L12 Ni3Ga: calculated and measured properties

Band gap: calculated: DFT (LDA) 0.00 eV; HISS 0.00 eV; MS2 0.00 eV; OFR2 0.00 eV; PBEsol+SOC 0.00 eV; DFT-r2SCAN 0.00 eV; r²SCAN+rVV10 0.00 eV; RPBE 0.00 eV; SCAN+rVV10 0.00 eV; DFT-PBE 0.00 eV; mBEEF 0.00 eV; rSCAN 0.00 eV; DFT-HSE06 0.00 eV; DFT-PBEsol 0.00 eV | lab: 0 eV (Cu3Au type, a metal, no gap)
C12: calculated: DFT-PBE 150.3 GPa; CHGNet 0.3.0 (machine-learned potential) 164.1 GPa; MACE-MPA-0 (machine-learned potential) 140.5 GPa; r²SCAN+rVV10 172.6 GPa; SevenNet-l3i5 (machine-learned potential) 160.9 GPa; DFT-r2SCAN 170 GPa; DFT-PBEsol 175.3 GPa | lab: 123.2 GPa (rectangular parallelepiped resonance)
C44: calculated: SevenNet-l3i5 (machine-learned potential) 95.93 GPa; r²SCAN+rVV10 136.3 GPa; DFT-r2SCAN 134 GPa; MACE-MPA-0 (machine-learned potential) 110.2 GPa; DFT-PBE 112.6 GPa; DFT-PBEsol 128.5 GPa; CHGNet 0.3.0 (machine-learned potential) 53.39 GPa | lab: 107.5 GPa (rectangular parallelepiped resonance)